| Formula | Space group | Case | observed | Theory | Remark | Result |
|---|---|---|---|---|---|---|
| cesium magnesium chloride | R-3m, rhombohedral | - | - | PBEsol | - | cell volume per atom 26.8 Å3/atom |
| PtCu5Al2 | R-3m, rhombohedral | - | - | PET-OMAD-S (machine-learned potential) | - | formation energy from the elements -0.28 eV/atom |
| tin dioxide | - | two-dimensional (2D) nanosheet | - | r2SCAN | - | VBM depth below vacuum 8.72 eV |
| L12 Pt3Ni | Pm-3m | - | - | BLYP | - | cell volume per atom 15.4 Å3/atom |
| rutile HfO2 | P42/mnm | started as Imma | HfO2 (P21/c): volume 11.53 Å³/atom (diffraction) | PET-OMAD-S (machine-learned potential) | - | cell volume per atom 12.4 Å3/atom |
| Li4PCl | R-3m | +2% biaxial strain in the (0001) plane, other dimensions held | - | PBEsol | - | total energy per atom referenced to zero strain 3.091 meV atom⁻¹; average in-plane stress (tensile positive) 1.486 GPa |
| lithium niobite | P63/mmc, hexagonal | +3% biaxial strain in the (0001) plane | - | LDA | without LO-TO splitting | ω_max(Γ) 683 1/cm |
| 4H-silicon carbide | - | +0.75% biaxial strain in the (0001) plane | unstrained SiC (27-layer polytype, R3m): volume 10.34 Å³/atom (diffraction) | CHGNet 0.3.0+D3(BJ) (machine-learned potential) | - | cell volume per atom 10.3 Å3/atom |
| WMo3N2 | C2/m | - | - | r2SCAN | - | theoretical VBM–CBM gap 0.00 eV |
| SrCaAsBr | P4/mmm, tetragonal | - | - | WC | - | cell volume per atom 28.6 Å3/atom |
| GeSb2S2Te2 | R3m, rhombohedral | +3% biaxial strain in the (0001) plane, other dimensions held | - | rev-vdW-DF2 | - | average in-plane stress (tensile positive) 2.907 GPa |
| C14 HfCr2 | - | - | - | r2SCAN | - | DOS within ~0.4 eV of E_F 0.747 states/eV per atom |
| Cu6SeS5 | P3m1 | +4.5% shear strain between [0001] and [1-100] | - | PBEsol | - | theoretical VBM–CBM gap 0.00 eV |
| ordered Ge0.8Si0.2 | C2/m, monoclinic | +0.8% biaxial strain in the (100) plane | - | PBE | - | total energy per atom referenced to zero strain 1.500 meV atom⁻¹; average in-plane stress (tensile positive) 1.199 GPa |
| PtNiGe2 | Pmc21, orthorhombic | +3.6% biaxial strain in the (001) plane | - | PBE | - | d_max from Ge to its first coordination shell 3.020 Å; out-of-plane strain normal to (001) -3.786 % |
| 4H hexagonal silver | - | +4.5% shear strain between [0001] and [11-20] | - | r2SCAN | doubtful: the differences between the cells may be largely numerical noise or rounding | DOS within ~0.2 eV of E_F 0.262 states/eV per atom |